Calculated properties

* InAgY4 [No. 123]: MACE-MPA-0 (machine-learned potential) elastic constant C44 34.26 GPa, isotropic Poisson ratio (VRH) 0.290, longitudinal wave velocity of the polycrystalline aggregate 3.818 km s⁻¹, polycrystalline shear wave velocity 2.076 km s⁻¹, elastic Debye temperature θ_D 226.2 K
* InTlSr2Br6 [No. 146]: MACE-MPA-0 (machine-learned potential) bulk elastic modulus 16 GPa
* GaS [No. 58], +2% uniaxial strain along [100], other dimensions held: RS-DDH calculated minimum vertical band gap 2.908 eV; vs observed: unstrained GaS (P63/mmc): smallest direct gap = 3.05 eV
* fluorite-type PtAl2 [Fm-3m], +1.2% uniaxial strain along [111]: MEAM (force field) average volume per atom 17.7 A^3/atom; vs observed: unstrained PtAl2 (Fm-3m): volume = 17.20 Å³/atom (diffraction)
* ZnBeGe2As4 [No. 82], +1% uniaxial strain along [110]: r2SCAN meta-GGA lowest ω_opt(Γ) (< 0 if imaginary) 90.72 cm-1
* InBi2Se4Cl [No. 12]: DFT (PBEsol) electron effective mass m* 0.20 m_e
* Rb2SBr4I2 [C2/m]: MACE-MPA-0 (machine-learned potential) average volume per atom 37.9 A^3/atom
* ordered Al0.25In0.75P [No. 215], -3% uniaxial strain along [111]: r2SCAN meta-GGA elastic strain energy 8.419 meV/atom, uniaxial stress σ (positive in tension) -3.659 GPa
* ZnCuIrBa [No. 160]: PBEsol+U average volume per atom 22.1 A^3/atom
* Al2Mo3Ru3 [No. 155]: PET-OMAD-S (machine-learned potential) average volume per atom 14.3 A^3/atom
* VTi2Ge2Si4 [No. 21]: MACE-MPA-0 (machine-learned potential) average volume per atom 14.2 A^3/atom
* RhV8 [No. 139], +2.4% uniaxial strain along [001]: DFT (PBEsol) lowest ω_opt(Γ) (< 0 if imaginary) 144.4 cm-1
* Si5CGe4 [I-4m2], +3.6% shear strain between [110] and [001]: PET-OMAD-S (machine-learned potential) elastic strain energy 4.654 meV/atom, shear stress 2.259 GPa
* Ga2SrSi2 [No. 164]: MS-B86bl average volume per atom 22.9 A^3/atom
* ordered AlAs0.75Sb0.25 [No. 25], +1% biaxial strain in the (001) plane: MS1 calculated electronic band gap 1.32 eV
* AlBN2 [No. 6], -0.75% biaxial strain in the (100) plane: HLE16 calculated minimum vertical band gap 3.792 eV
* W2VNb [No. 225]: r2SCAN meta-GGA average volume per atom 15.6 A^3/atom
* BiSnHgAs [No. 24]: PET-OMat-S (machine-learned potential) (remark: without LO-TO splitting) top zone-centre optical mode 184 cm-1
* hcp Zr, +4.5% shear strain between [11-20] and [0001]: optB88-vdW calculated electronic band gap 0.00 eV; vs observed: unstrained Zr (P63/mmc): band gap = 0 eV (a metal, no gap)
* BiAlNaH [No. 186]: HSE06 hybrid DFT crystal density 4.566 g cm⁻³, ⟨d_NN⟩ 2.170 Å, a 4.397 Å, c-axis lattice parameter 11.29 Å, mean distance between the bismuth site and the 3 closest atoms 2.742 Å
* SnCoCl6 [No. 148]: PBEsol+DMFT largest long-lived d-shell local moment in the paramagnetic state 2.823 μ_B, largest instantaneous d-electron local moment 2.860 μ_B
* OsNaCsO4 [No. 82]: SCAN+rVV10 (remark: doubtful: it includes the strain energy of another functional's geometry) formation energy from the elements -1.44 eV/atom
* Nb3Ta2CN4 [No. 187]: r2SCAN meta-GGA phonon-limited basal-plane resistivity at 300 K 19.64 μΩ·cm, phonon-limited resistivity along the c axis at 300 K 73.03 μΩ·cm, total EPC strength λ 0.264, average distance an electron travels between collisions at 300 K 8.935 nm
* ordered Sr0.5Ca1.5Ag3In [No. 6]: DFT (PBEsol) bulk elastic modulus 54 GPa